DFT results

Crystal	Symmetry	System	Theory	Result	experimental value
Sr2Sb2O2Se3	C2/m	start: r²SCAN	GW (G0W0@r2SCAN)	calculated band gap 1.49 eV	Sr2Sb2O2Se3 (P21/c): band gap = 1.72 eV (powder, diffuse reflectance)
bismuth orthotantalate (BiTaO4)	C2/c	-	r2SCAN	volume 13.9 Å³/atom	BiTaO4 (Pnna): volume = 13.72 Å³/atom (diffraction)
chalcopyrite GaAs0.5P0.5	-	-	HSE06	calculated band gap 2.00 eV	GaAs0.5P0.5 (alloy, F-43m): band gap = 2.0 eV (300 K)
mercury(I) tungstate (Hg2WO4)	C2/c	-	r2SCAN+rVV10	volume 15.9 Å³/atom	-
CaNi3P6 (calcium nickel phosphide)	Pmma	-	r2SCAN	density 4.24 g/cm³; cohesive energy 4.14 eV/atom; states at Fermi level 0.314 per eV per atom	-
K3V5Se10 (potassium vanadium selenide)	P1	-	PBE	net magnetic moment 0.44 μB/atom	-
Re3S2Br5	R3	-	PBE	calculated band gap 1.82 eV	-
EuScAl2O6 (europium scandium aluminum oxide)	Pmc2_1	-	r2SCAN	volume 9.9 Å³/atom	-